{"formula": "Li2MnSiO4", "sg": "Cmc21", "xc": "r2SCAN+U", "mean atomic volume [Å3/atom]": 10.6, "experimental value": "Li2MnSiO4 (Pmn21): volume 10.52 Å³/atom (295 K, diffraction)"}
{"formula": "MgPdP", "sg": "Pnma", "xc": "r2SCAN", "mean atomic volume [Å3/atom]": 15.7}
{"formula": "Cu5 Li1 Si2", "sg": "P2₁/m", "xc": "r2SCAN", "mean atomic volume [Å3/atom]": 11.7}
{"formula": "F6 K2 Rb1 Rh1", "sg": "R3", "xc": "r2SCAN", "mean atomic volume [Å3/atom]": 17.2}
{"formula": "Cu2HfZrSe4", "sg": "P3m1", "xc": "r2SCAN", "mean atomic volume [Å3/atom]": 20.7}
{"formula": "NaAgTe", "sg": "Pnma", "xc": "r2SCAN+rVV10", "mean atomic volume [Å3/atom]": 24.7}
{"formula": "Al3 Gd1 Ni2", "sg": "P6/mmm", "xc": "r2SCAN", "mean atomic volume [Å3/atom]": 15.8}
{"formula": "Cu3 F12 Fe1 K3", "sg": "R3̄", "xc": "r2SCAN", "mean atomic volume [Å3/atom]": 13.6}
{"formula": "Ag2 Pd3 Se4", "sg": "P2₁/c", "xc": "r2SCAN+rVV10", "mean atomic volume [Å3/atom]": 19.1}
{"formula": "Cl6 Li2 Tc1", "sg": "Cmmm", "xc": "r2SCAN+rVV10", "mean atomic volume [Å3/atom]": 21.4}
{"formula": "Co1 Ge1 Ta1", "sg": "Pnma", "xc": "PBE", "mean atomic volume [Å3/atom]": 14.1}
{"formula": "MgZnTe2", "sg": "I-42d", "xc": "PBE", "mean atomic volume [Å3/atom]": 31.9}
{"formula": "Cs2Ta3I5Br4", "sg": "C2/m", "xc": "rev-vdW-DF2", "mean atomic volume [Å3/atom]": 36.2}
{"formula": "PaSbTe", "sg": "P4/nmm", "xc": "r2SCAN+rVV10", "mean atomic volume [Å3/atom]": 28.5}
{"formula": "B1 Ba1 H5", "sg": "Pmmn", "xc": "r2SCAN", "mean atomic volume [Å3/atom]": 11.1}
{"formula": "Cs1 Lu1 Te3 Zn1", "sg": "Cmcm", "xc": "r2SCAN", "mean atomic volume [Å3/atom]": 36.0}